Simulation summary

MACE-MPA-0 (machine-learned potential) run on ZnCdTe₂ (P3m1), 2 + 2 superlattice finished: average volume per atom = 33 Å³/atom
DFT (r2SCAN) run on platinum disulphide, freestanding sheet finished: ionization energy = 6.7 eV
DFT-LDA run on In₄Ga₂Sb₃As₃ (Pmn2₁), 2 + 2 superlattice finished: formation energy per atom = -0.1 eV per atom
DFT (PBE) run on PdPtBiSn (P3m1), 3 + 3 superlattice finished: average volume per atom = 22 Å³/atom
HSE06@PBE run on bismuth sulphide, freestanding sheet, two layers, parallel, S over a deeper S finished: theoretical E_g (direct) = 1.423 eV
AM05 run on YScIn (P3m1), 4 + 4 superlattice (remark: doubtful: it includes the strain energy of another functional's geometry) finished: formation energy per atom = -0.4 eV per atom
B3PW91 run on ZnPbHg2S2Te2 (P3m1), 1 + 1 superlattice finished: theoretical bandgap energy = 1.0 eV
DFT (PBEsol) run on wurtzite indium monoantimonide (P6₃mc) finished: average volume per atom = 34 Å³/atom [observed: InSb (F-43m): volume = 33.85 Å³/atom (diffraction)]
HSE06+D3(BJ)-ATM run on Ba2Cd2BiAsF2 (P21/m), 2 + 2 superlattice finished: theoretical bandgap energy = 1.0 eV
PBE+D3(BJ) run on AuAgInSn (P2/m), 2 + 2 superlattice finished: DOS within ~0.4 eV of E_F = 0.352 states/eV per atom
PBEsol+D3 run on bismuth antimonide (P2/m), 1 + 1 superlattice finished: theoretical bandgap energy = 0.0 eV
DFT (PBE) run on Cd₃ZnS₂TeSe (Pm), 1 + 1 superlattice finished: formation energy per atom = -0.6 eV per atom
vdW-DF run on MoSe2, sheet finished: ionization energy = 5.6 eV
DFT (PBE) run on Rb₂SnCdI₆ (P4/m) finished: m_e* = 0.49 m_e
WC run on TiSiN2O (Cc) finished: average volume per atom = 14 Å³/atom
PET-OMat-S (machine-learned potential) run on BaSrW₂O₆ (P4/mmm) finished: incompressibility = 151 GPa
DFT-LDA run on tantalum disulphide, freestanding sheet, two layers, turned 180°, S over S finished: DOS within ~0.2 eV of E_F = 0.709 states/eV per atom
DFT-LDA run on ZrSSe, sheet (remark: doubtful) finished: ionization energy = 6.0 eV
AM05 run on Hf₂Ti₂CN (I4̄m2), 1 + 1 superlattice finished: formation energy per atom = -1.0 eV per atom
DFT (PBE) run on Sc₂TaNbO₈ (Cmmm), 2 + 2 superlattice finished: m_e* = 0.99 m_e
rev-vdW-DF2 run on germanium carbide, freestanding sheet, two layers, turned 180°, C over Ge finished: ionization energy = 5.1 eV
DFT (r2SCAN) run on NbWCN (Pmm2) finished: theoretical bandgap energy = 0.0 eV
DFT (PBE) run on Co2SSe (P-6m2) finished: average volume per atom = 14 Å³/atom
DFT-LDA run on Y₄AlInN₆ (Pmmm), 1 + 1 superlattice (remark: doubtful) finished: m_e* = 0.31 m_e